Calculated properties

crystal & symmetry & case & method & volume per atom [Å^3/atom] & experiment \\
\hline
FeSnF$_{6}$ & R-3, rhombohedral & - & vdW-DF & 13.7 & volume = 14.09 Å³/atom (diffraction) \\
ordered InSb$_{0.75}$As$_{0.25}$ & P3m1, trigonal & - & r²SCAN+SOC & 33.5 & - \\
ordered CdSn$_{0.5}$Si$_{0.5}$P$_{2}$ & I-4, tetragonal & - & PET-OMat-S (machine-learned potential) & 23.9 & - \\
CaZn$_{3}$Al & I4mm, tetragonal & - & r²SCAN & 19.1 & - \\
CaSiSeO$_{6}$ & P312, trigonal & - & PBEsol & 11.0 & - \\
Mg5Sn3Se8 & R-3m & - & r²SCAN & 23.4 & - \\
CsRb$_{2}$ReO$_{4}$ & I-4, tetragonal & +0.8% biaxial strain in the (001) plane & PBEsol & 21.7 & - \\
NaSnAs & R3m, rhombohedral & - & PBEsol & 27.2 & - \\
InGa4As5 & R3m & - & PET-OMat-S (machine-learned potential) & 25.0 & - \\
ordered Hf$_{0.25}$Zr$_{0.75}$Pd$_{2}$ & Immm, orthorhombic & - & PBEsol & 16.7 & - \\
HfAu & P4/nmm & - & HSE06 & 19.4 & - \\
ordered Sn$_{0.5}$Ge$_{0.5}$ & P-6m2, hexagonal & +0.75% uniaxial strain along [0001] & GFN1-xTB (tight binding) & 28.4 & - \\
CaIn$_{2}$Si$_{2}$ & C2/m, monoclinic & - & PET-MAD-S 1.6 (machine-learned potential) & 24.6 & - \\
rock-salt tin telluride & Fm-3m, cubic & - & PBEsol & 31.0 & volume = 31.11 Å³/atom (diffraction) \\
RbKZn2P2 & P-3m1 & - & SevenNet-0 (machine-learned potential) & 25.9 & - \\
Zr$_{4}$Au$_{3}$In & P4/mmm, tetragonal & - & PBEsol & 19.4 & - \\